Ni$_4$Ti$_3$Si$_4$ (space group C2/m, no. 12), Ti$_{Ni}^{0}$ center, 33-atom supercell, referenced to the pure elements by optB88-vdW (remark: doubtful: it includes the strain energy of another functional's geometry) → formation energy 2.19 eV
Pt$_2$YB (space group P3$_2$12, no. 153), Ni$_{Pt}$ center, substitution level 1/18 by LDA (remark: doubtful: it includes the strain energy of another functional's geometry) → substitution energy 1.04 eV
RhPdCuIn (space group F-43m), Ag substituting for Rh, 1 in 8 by r2SCAN+D3(BJ)-ATM → density of states within about 0.4 eV of the Fermi level 0.292 states/eV per atom
ZnMn$_2$C (space group R-3m, no. 166), (11-20) surface plane, 5.6 Å thick by PBEsol+DMFT → largest lasting moment of a d shell in the paramagnet 2.876 μB, largest instantaneous moment of a d shell 3.172 μB
L12 Pt3Ag (space group Pm-3m), Sc substituting for Ag, 1 in 8 by r²SCAN → density of states within about 0.4 eV of the Fermi level 0.786 states/eV per atom
Ni$_5$Pd$_2$Co$_2$ (space group C2/m, no. 12) by PET-OMat-S (machine-learned potential) → shear modulus (Hill average) 81.24 GPa, Young's modulus (Hill average) 212.0 GPa, Poisson's ratio (Hill average) 0.305, longitudinal speed of sound in a polycrystal 5.463 km/s, transverse speed of sound in a polycrystal 2.894 km/s, elastic Debye temperature 422.1 K
chalcopyrite InAgTe$_2$ by r²SCAN → lattice constant a 6.519 Å, lattice constant c 12.84 Å; vs experiment: a = 6.443, c = 12.636 Å
Rh$_3$ScY$_2$, (010) thin film, ~14 Å slab cut parallel to {110} of the cubic parent structure, with Co occupying the outermost Rh sites by HSE06 (remark: doubtful) → density of states within about 0.2 eV of the Fermi level 0.531 states/eV per atom
V$_2$Bi$_4$O$_{11}$ (space group P-1, no. 2), neutral antisite vanadium on the Bi sublattice (site 2 of 2), 34-atom supercell by PBEsol → theoretical gap between filled and empty levels 0.370 eV
PtCo$_4$Fe, (10-10) thin film, ~10 Å thick, outermost Co replaced by Ni by PBEsol → density of states within about 0.2 eV of the Fermi level 0.993 states/eV per atom, spin polarisation near the Fermi level -65.70 %, largest spin moment on one atom 2.840 μB
SnGe$_3$S$_2$TeSe (space group Cm, no. 8) by PBEsol → density 5.551 g/cm³, mean distance to the nearest neighbour 2.667 Å, lattice constant a 26.87 Å, lattice constant b 3.969 Å, lattice constant c 6.842 Å, β of the conventional cell 95.18 °
Ru$_4$MnV$_5$ (space group P4/mmm, no. 123) by PBEsol → lowest optical phonon at the zone centre (negative if imaginary) 67.83 cm⁻¹
Ba2TlPCl2 (space group P-6m2), (11-20) surface, 4.4 Å film by GLLB-SC → theoretical band gap 1.99 eV
V5Mo7 (space group C2/m), (100) surface, 19.4 Å film by HSE06 → work function 4.65 eV
Sc$_5$Sb$_4$Te (space group I4/mmm, no. 139) by PBEsol → theoretical band gap 0.00 eV
PtCu3 (space group R-3m), (11-20) surface, 4.0 Å film by r²SCAN → density of states within about 0.2 eV of the Fermi level 0.697 states/eV per atom
SnPd$_4$BaP$_2$ (space group P4/mmm, no. 123), P$_{Pd}^{0}$ center, 32-atom supercell by r²SCAN → largest shift of a host atom 0.589 Å
MnTlLi$_2$Br$_6$ (space group P-1, no. 2), V$_{Br}^{0}$ center (site 2 of 3), 30-atom supercell by B1WC → theoretical widest gap near the Fermi level 2.158 eV, theoretical gap between filled and empty levels 0.000 eV, net spin moment of the cell 13 μB, largest spin moment on one atom 4.256 μB
ZnIrCrTi (space group F-43m, no. 216), (110) surface plane, 4.3 Å thick by PBEsol+DMFT → theoretical band gap 0.00 eV
PbSn$_3$Mo$_{12}$ (space group Fm-3, no. 202) by r²SCAN → density of states within about 0.4 eV of the Fermi level 0.565 states/eV per atom, energy of mixing from Mo3Sn and Mo3Pb in the Pm-3n structure -0.390 meV/atom
AlAu$_5$Mg$_4$ (space group P4/mmm, no. 123) by MACE-MPA-0 (machine-learned potential) → volume 17.6 Å³/atom
Pd$_4$PtFe$_5$ (space group P4/mmm, no. 123) by LDA → density of states within about 0.4 eV of the Fermi level 0.854 states/eV per atom, spin polarisation near the Fermi level -45.94 %, largest spin moment on one atom 2.790 μB
Cu$_4$PdCa$_2$Ge$_3$ (space group P-4m2, no. 115), V$_{Ge}^{0}$ center (5-fold site), 30-atom supercell, referenced to the pure elements by MACE-MPA-0 (machine-learned potential) → formation energy 0.93 eV
InAg$_2$Sr$_2$ (space group P4/mbm, no. 127) by PBEsol → lowest optical phonon at the zone centre (negative if imaginary) 32.70 cm⁻¹